{"formula": "trigonal AlGaY₃Si₄", "sg": "P3m1, no. 156", "xc": "PBEsol", "volume per atom [A^3/atom]": 19.1}
{"formula": "rhombohedral ReLaN₃", "sg": "R3̄c, no. 167", "xc": "r²SCAN", "volume per atom [A^3/atom]": 12.2}
{"formula": "cubic AlIr₂Sc", "sg": "Fm3̄m, no. 225", "xc": "r²SCAN", "volume per atom [A^3/atom]": 14.9}
{"formula": "trigonal copper monoiodide (CuI)", "sg": "P3m1, no. 156", "measured": "CuI (F-43m): volume 29.08 Å³/atom (diffraction)", "xc": "r2SCAN+D4", "volume per atom [A^3/atom]": 26.5}
{"formula": "tetragonal Be₂CaGe₂", "sg": "P4/nmm, no. 129", "measured": "volume 16.03 Å³/atom (diffraction)", "xc": "r²SCAN", "volume per atom [A^3/atom]": 15.8}
{"formula": "orthorhombic rubidium metatitanate (Rb₂TiO₃)", "sg": "Cmce, no. 64", "xc": "r2SCAN+rVV10", "volume per atom [A^3/atom]": 19.4}
{"formula": "PbSnBi2", "sg": "R-3m", "xc": "r²SCAN", "volume per atom [A^3/atom]": 32.6}
{"formula": "hexagonal MoNbPb₂S₄", "sg": "P6̄m2, no. 187", "xc": "vdW-DF3-opt2", "volume per atom [A^3/atom]": 21.6}
{"formula": "orthorhombic GaNaSe₂", "sg": "Fdd2, no. 43", "xc": "r2SCAN+rVV10", "volume per atom [A^3/atom]": 24.9}
{"formula": "TiSn", "sg": "P6/mmm", "xc": "r²SCAN", "volume per atom [A^3/atom]": 22.7}
{"formula": "hexagonal ZnYSi", "sg": "P6̄m2, no. 187", "xc": "r²SCAN", "volume per atom [A^3/atom]": 19.6}
{"formula": "trigonal BaLi₅F₇", "sg": "P31c, no. 159", "xc": "r²SCAN", "volume per atom [A^3/atom]": 11.0}
{"formula": "Ca3NbON3", "sg": "R3m", "xc": "r2SCAN+rVV10", "volume per atom [A^3/atom]": 13.9}
{"formula": "hexagonal CuLa₂Si₃", "sg": "P6̄m2, no. 187", "xc": "r²SCAN", "volume per atom [A^3/atom]": 21.5}
{"formula": "cubic hafnium oxysulfide (HfOS)", "sg": "P2₁3, no. 198", "xc": "rev-vdW-DF2", "volume per atom [A^3/atom]": 15.2}
{"formula": "Nb2TeSeCl2", "sg": "P3m1", "xc": "r2SCAN+D4", "volume per atom [A^3/atom]": 22.6}
{"formula": "Cs2RbGaF6", "sg": "Fm-3m", "xc": "r²SCAN", "volume per atom [A^3/atom]": 19.2}
{"formula": "orthorhombic CoThB₄", "sg": "Cmmm, no. 65", "xc": "r²SCAN", "volume per atom [A^3/atom]": 10.6}
{"formula": "orthorhombic PbPt₄Sb₃", "sg": "Imm2, no. 44", "xc": "r²SCAN", "volume per atom [A^3/atom]": 21.2}
{"formula": "Lu2Ni2Pb", "sg": "I41/amd", "xc": "r2SCAN+rVV10", "volume per atom [A^3/atom]": 19.3}
{"formula": "orthorhombic SnSrGeSe₃S", "sg": "Ama2, no. 40", "xc": "r²SCAN", "volume per atom [A^3/atom]": 27.9}
{"formula": "VBe4C3", "sg": "R-3m", "xc": "r²SCAN", "volume per atom [A^3/atom]": 7.3}
{"formula": "monoclinic Bi₂BaO₄", "sg": "C2/m, no. 12", "xc": "r²SCAN", "volume per atom [A^3/atom]": 21.5}
{"formula": "YCoC2", "sg": "Amm2", "xc": "r²SCAN", "volume per atom [A^3/atom]": 11.9}